Computed values

formula & symmetry & system & theory & result & experiment \\
\hline
tantalum pentoxide (Ta$_2$O$_5$) & Cmmm, orthorhombic & - & PBE0@PBE & theoretical electronic band gap 4.7 eV & Ta2O5 (phase not stated): band gap = 3.9 eV \\
zinc germanium nitride (ZnGeN$_2$) & R3m, rhombohedral & at 12 GPa & PBEsol & mean atomic volume 11 Å³ per atom & ZnGeN2 (Pna21) at ambient pressure: volume = 11.40 Å³/atom (diffraction) \\
stumpflite (PtSb) & - & - & r2SCAN & crystallographic density D$_x$ 12.59 g/cm³; average distance from each atom to its closest neighbor 2.770 Å; lattice constant a 4.182 Å; unit-cell parameter c 5.518 Å; mean Sb-site bond distance (CN = 6) 2.781 Å & a = 4.13, c = 5.482 Å (NiAs type) \\
SiO2 & Ima2 & -3.6% biaxial strain in the (001) plane & PBEsol & mean atomic volume 17 Å³ per atom & unstrained SiO2 (P3221): volume = 12.55 Å³/atom (diffraction) \\
BiBr3 & P-31m & - & r2SCAN+rVV10 & mean atomic volume 35 Å³ per atom & BiBr3 (C2/m): volume = 36.37 Å³/atom (diffraction) \\
ordered BaZr$_{0.5}$Ti$_{0.5}$O$_3$ & P4mm, tetragonal & uniaxial [100] strain of -1% & PET-MAD-S 1.6 (machine-learned potential) & lowest optical phonon frequency at Γ (imaginary shown as negative) 93.17 1/cm & - \\
SnSi2O6 & C222 & - & HSE06 & theoretical electronic band gap 5.2 eV & - \\
Ba$_3$SrTaNbO$_9$ & P3m1, trigonal & - & PBEsol & harmonic average of the effective mass of holes over crystal directions 1.671 mₑ & - \\